GGA-PBE gives A15 niobium-tin a ΔE_f of -0.18 eV/atom. In experiments on NbSn0.3333 (alloy, Pm-3n), the formation enthalpy is -0.1678 eV/atom (298 K, Knudsen effusion mass spectrometry at high temperature).
r²SCAN gives a 2D sheet of Sn₃GeO₄ (remark: doubtful: it relaxed to a cell whose proportions differ from the given one's by over 8%) a CBM depth below vacuum of 2.92 eV.